rock-salt SnS by r2SCAN → highest Γ-point phonon frequency of the simulation cell 105.8 1/cm
V2AlB2 (Cmmm) by r2SCAN → magnetic moment 0.43 μ_B/atom
Zr2NiZnAl2 (C2/m), (010) surface, 3.8 Å film by PBEsol → electron work function 4.13 eV
TiH2, (101) film, about 8 Å thick by r2SCAN → electron work function 4.05 eV
GeSi5N8 (Pm), S substituting for N (site 1 of 8), 1 in 16 by PBE → lattice parameter a 7.777 Å, unit cell dimension b 2.949 Å, length of lattice vector c 7.850 Å, doped-site bond distance d_avg, averaged over the 3 nearest neighbours 2.319 Å, change in cell volume per atom 2.882 %
GaAl3O6 (R3), V_O (q = 0) center (site 2 of 2), 40-atom cell, from the pure elements by PBEsol → defect formation enthalpy ΔHf 6.68 eV
rock-salt ScN (Fm-3m), (001) slab, 8.9 Å film by SevenNet-0 (machine-learned potential) → γ_surf 1.12 J/m^2
MgZn2O3 (P3m1), neutral H interstitial, 36-atom cell, from the pure elements by SevenNet-0 (machine-learned potential) → defect formation enthalpy ΔHf 1.12 eV
Cd2SeS (Pmn21), (100) slab, 4.3 Å film by RPBE → electron affinity χ 3.69 eV
FeSi-type RuSi (P213), (001) slab, 4.7 Å film by PET-MAD-S 1.6 (machine-learned potential) → γ_surf 2.25 J/m^2
B2 RuAl (Pm-3m), Cd substituting for Al, 1 in 16 by SevenNet-l3i5 (machine-learned potential) → ΔE_sub 3.14 eV
Re2AlB2 (Cmmm) by LDA → average DOS within approximately ±0.2 eV of the Fermi level 0.308 states/eV per atom
Y4As2S3 (P-6m2) by r2SCAN → elastic constant C44 27.05 GPa, Poisson's ratio νH in the Hill approximation 0.293, isotropic aggregate VP 5.126 km s⁻¹, transverse elastic wave velocity in the polycrystal 2.775 km s⁻¹, elastic-constant Debye temperature TD 312.8 K
FeCoNi (P3m1) by PET-OMat-S (machine-learned potential) → formation energy from the elements 0.02 eV per atom
Os2P2NCl (Pc), (010) slab, 16.8 Å film by RPBE (remark: doubtful: it includes the strain energy of another functional's geometry) → γ_surf -0.09 J/m^2
Si2CGe (P3m1), V_C (q = 0) center (site 1 of 3), 36-atom cell by PBEsol → mean radial displacement of the defect's first coordination shell (positive outward) -0.225 Å, maximum host-atom displacement Δr_max 1.369 Å
B2 CoFe (Pm-3m), (110) slab, 9.9 Å film by PBEsol (remark: doubtful) → spin polarization ratio near the Fermi energy -55.62 %
Ge3SiO8 (P2/m) by PBEsol → average bond length from Ge to its 6 closest atoms 1.892 Å
Ni2MnGa, slab model of the (100) surface, about 8 Å thick ({110} on the underlying tetragonal axes), with Re for the outermost Mn by r2SCAN → magnetic moment 0.82 μ_B/atom
Cd3ZnSe4 (Pc) by r2SCAN → formation energy from the elements -0.77 eV per atom
KMgSb (P4/nmm), (100) slab, 19.4 Å film by PBE → avg. NN distance rNN 3.124 Å, slab thickness between the outermost nuclei 17.06 Å, smallest interatomic separation 2.780 Å
InGaNAs (R3m), (11-20) slab, 5.6 Å film by PBE (remark: doubtful: the cell's symmetry or starting geometry may have kept it from a lower structure) → γ_surf 0.15 J/m^2
In4Al4As3Sb5 (Cm), V_As (q = 0) center (site 2 of 3), 48-atom cell by PBEsol (remark: doubtful) → net spin magnetization integrated over the cell 0.207 μB, max. atomic spin moment ms 0.016 μB
HgZn4Se2STe2 (R3m) by PBEsol → calculated bandgap 0.00 eV
SnSeS (Imma), (110) surface, 5.4 Å film by PBE+D3(BJ) → calculated bandgap 0.90 eV [expt.: SnSeS (alloy, P-3m1): band gap 1.59 eV (nanostructure, diffuse reflectance)]
K2B2ZrO6 (R-3m) by PBE → cell volume per atom 13.4 Å³/atom [expt.: volume 12.83 Å³/atom (diffraction)]
geikielite (MgTiO3) (R-3), (0001) slab, 18.5 Å film by r2SCAN → calculated bandgap 4.03 eV [expt.: bulk MgTiO3 (R-3): band gap 3.7 eV (298 K)]
Nb4VSe8 (P63/mmc) by PBEsol → formation energy from the elements -0.97 eV per atom
Mg2GeSiO6 (R3), neutral Si-on-Ge antisite, 40-atom cell by PBE → mean radial displacement of the defect's first coordination shell (positive outward) -0.088 Å, maximum host-atom displacement Δr_max 0.112 Å
SbP2 (P21/m), isolated sheet, 1 layer by LDA → average DOS within approximately ±0.2 eV of the Fermi level 0.300 states/eV per atom
LaBiS3 (P3m1), (11-20) slab, 6.9 Å film by LAK → calculated direct band gap 2.432 eV
AlIn3N4 (P-43m) by LDA (VWN) → calculated bandgap 0.53 eV